| compound | symmetry | case | functional | remark | result | experimental value |
|---|---|---|---|---|---|---|
| As$_2$MnO$_6$ | P-31m, no. 162 | - | r2SCAN | - | max. atomic spin moment m$_s$ 4.486 μB | - |
| YRu3Si2 | P6/mmm | -3% biaxial strain in the (10-10) plane | PET-MAD-S 1.6 (machine-learned potential) | - | volume 15.4 Å^3/atom | - |
| O$_5$TaV | P2/m, no. 10 | under 10 GPa | PBEsol | - | volume 11.4 Å^3/atom | O5TaV (Pnma) at ambient pressure: volume = 16.19 Å³/atom (diffraction) |
| Hg2SnS3 | P-3m1 | - | PET-OMat-S (machine-learned potential) | without LO-TO splitting | highest Γ-point phonon frequency 186 cm^-1 | - |
| Hf$_2$O$_8$TiZr | C222, no. 21 | (001) in-plane biaxial strain of +2.4% | r²SCAN+D3(BJ) | - | strain energy 9.204 meV per atom; average in-plane stress (tensile positive) 4.585 GPa | - |
| Fe$_6$NiPt | P4/mmm, no. 123 | - | PBEsol | - | DOS within ~0.2 eV of E$_F$ 0.992 states/eV per atom; degree of spin polarisation around E$_F$ -58.61 %; max. atomic spin moment m$_s$ 2.672 μB | - |
| HfLaNO$_2$ | Pmma, no. 51 | - | PBE | - | electron effective mass m* 0.58 m₀ | - |
| cubic CsPbBr3 | Pm-3m | -2% biaxial strain in the (111) plane | SCAN | - | volume 40.9 Å^3/atom | unstrained CsPbBr3 (Pm-3m): volume = 40.45 Å³/atom (diffraction) |